DFT results

Q: What does r2SCAN meta-GGA give for TiTa₅C₃ (R3)?
A: The V/N is 13.7 Å³/atom.

Task: estimate the DFT-LDA result for AlPS4 (I-4).
Answer: frequency of the lowest Γ-point optical mode (negative values denote imaginary frequencies) 109.9 1/cm

Experiment gives InP (zincblende, F-43m) at ambient pressure a highest zone-centre phonon of 308.2 cm⁻¹ (4.2 K, quoted from earlier work).
Task: estimate the HSE12s result for InP (P63/mmc) (at 2 GPa) (remark: without LO-TO splitting).
Answer: top zone-centre optical mode 281 1/cm

Q: What does r2SCAN meta-GGA give for PbSc₂SnO₆ (R3)?
A: The E_f is -2.65 eV atom⁻¹.

Task: estimate the BLYP result for HgZnSeTe (P3m1).
Answer: E_f -0.46 eV atom⁻¹

Task: estimate the HSE06 hybrid DFT result for Pb₆CdSTe₆ (R3m) (-0.75% biaxial strain in the (0001) plane).
Answer: frequency of the lowest Γ-point optical mode (negative values denote imaginary frequencies) 19.24 1/cm

Q: What does PET-OMat-S (machine-learned potential) give for V₂TaSn (Cmcm) (-0.75% biaxial strain in the (001) plane) (remark: without LO-TO splitting)?
A: The top zone-centre optical mode is 281 1/cm.

Q: What does r2SCAN-L give for IrPtCu (P4/nmm)?
A: The V/N is 14.0 Å³/atom.

Q: What does SevenNet-l3i5+D3(BJ) (machine-learned potential) give for silver(III) oxide (Ag₂O₃) (Fdd2) (+3% uniaxial strain along [001], other dimensions held)?
A: The energy relative to the unstrained structure is 2.800 meV per atom and the axial stress under uniaxial loading (tensile positive) is 2.233 GPa.

Task: estimate the DFT (PBEsol) result for AlGa₃N₄ (P4̄3m).
Answer: V/N 11.1 Å³/atom

Q: What does DFT-LDA give for orthorhombic AgCNS (Pnnm) (-1% biaxial strain in the (001) plane)?
A: The calculated minimum direct energy gap is 2.010 eV.

Task: estimate the DFT (PBEsol) result for Ag₂SnGeBr₆ (R3) (-1.5% uniaxial strain along [0001]).
Answer: calculated minimum direct energy gap 2.007 eV

Q: What does PET-OMat-S (machine-learned potential) give for CoPdCu₂N (P4/mmm) (-4.5% biaxial strain in the (001) plane)?
A: The V/N is 10.9 Å³/atom.

Q: What does DFT (PBEsol) give for Cu6Zn2N (P4/mmm)?
A: The C33 is 160.1 GPa, the C44 is 40.40 GPa, the Voigt-Reuss-Hill Poisson ratio ν_VRH is 0.339, the longitudinal sound velocity vl (polycrystalline) is 5.027 km/s, the transverse elastic wave velocity in the polycrystal is 2.481 km/s and the Debye temperature derived from elastic moduli is 365.2 K.

Q: What does DFT (PBEsol) give for Mg₃CdO₄ (Cmmm)?
A: The ε(0) is 14.1.

Task: estimate the r2SCAN meta-GGA result for RbCdIrBr₄Cl₂ (C2) (+2.4% biaxial strain in the (100) plane).
Answer: frequency of the lowest Γ-point optical mode (negative values denote imaginary frequencies) 30.48 1/cm, orientationally averaged electronic relative permittivity εr,∞ 3.220 and directionally averaged long-wavelength refractive index 1.794

Task: estimate the AM05 result for Mg₃Pt₆CoNi₂ (C2/m).
Answer: near-Fermi-level density of states (DOS, window half-width ≈ 0.4 eV) 0.868 states/eV per atom, spin polarization near the Fermi level -31.18 % and largest local magnetic moment (spin contribution) 1.774 μ_B

Q: What does r2SCAN meta-GGA give for SrCaMg₄In₂Sn₂ (Amm2)?
A: The ρ is 4.214 g/cm^3, the mean distance to the closest neighbouring atom is 2.998 Å, the a is 6.568 Å, the lattice parameter b is 6.574 Å, the cell length c is 12.63 Å and the average nearest-neighbor distance at the 5-coordinate In site is 2.887 Å.

Task: estimate the r2SCAN+D3(BJ) result for copper(I) dicyanamide (CuC₂N₃) (Cmcm) (+2% biaxial strain in the (001) plane, other dimensions held).
Answer: energy relative to the unstrained structure 1.035 meV per atom and average of the two in-plane principal stresses (tension taken as positive) 0.603 GPa

Task: estimate the vdW-DF-C09 result for SnGe₂ (I4₁/amd).
Answer: calculated VBM–CBM gap 0.00 eV

Q: What does DFT (PBEsol) give for SrScF₅ (P1̄) (on the lattice of SrAuF5)?
A: The mean distance to the closest neighbouring atom is 2.039 Å and the average nearest-neighbor distance at the 4-coordinate Sc site is 1.938 Å.

Q: What does MS0 give for RbScO2 (P63/mmc) (-1% uniaxial strain along [1-100])?
A: The calculated minimum direct energy gap is 4.545 eV.

Task: estimate the DFT-LDA result for La₄Te₂Se₂HF₃ (Cm) (remark: doubtful).
Answer: directional harmonic mean hole mass ⟨1/mh*⟩⁻¹ 0.486 m_0

Q: What does r2SCAN meta-GGA give for Cd₆Se₃Te₂S (P31m)?
A: The E_f is -0.70 eV atom⁻¹.

Task: estimate the HSE06 hybrid DFT result for Li₂MgCl₄ (Cmmm).
Answer: calculated VBM–CBM gap 7.30 eV

Q: What does r2SCAN meta-GGA give for Ba₃Lu₄O₉ (R3̄)?
A: The ρ is 8.066 g/cm^3, the mean distance to the closest neighbouring atom is 2.282 Å, the a is 6.000 Å, the cell length c is 24.88 Å and the average nearest-neighbor distance at the 6-coordinate Lu site is 2.231 Å.

Task: estimate the rMS-RPBEl result for Sc₂TiPd₃ (Cmmm).
Answer: calculated VBM–CBM gap 0.00 eV

Q: What does HSE12 give for Ti₃Mo₂Si₂C₇ (R3m) (-2.25% biaxial strain in the (0001) plane)?
A: The V/N is 11.6 Å³/atom.

Task: estimate the mBEEF result for Ni₂AuSn₂ (P3m1) (at 3 GPa).
Answer: near-Fermi-level density of states (DOS, window half-width ≈ 0.2 eV) 0.374 states/eV per atom

Task: estimate the HSE06 hybrid DFT result for CaScLi2Ga2 (P-3m1) (+3% biaxial strain in the (0001) plane).
Answer: calculated VBM–CBM gap 0.00 eV

Task: estimate the r2SCAN+rVV10 result for Ti₃Co₂Ir₃ (P6̄2m).
Answer: E_f -0.53 eV atom⁻¹

Q: What does PET-MAD-S 1.6 (machine-learned potential) give for Al3B2NP4 (R3m)?
A: The K0 is 118 GPa.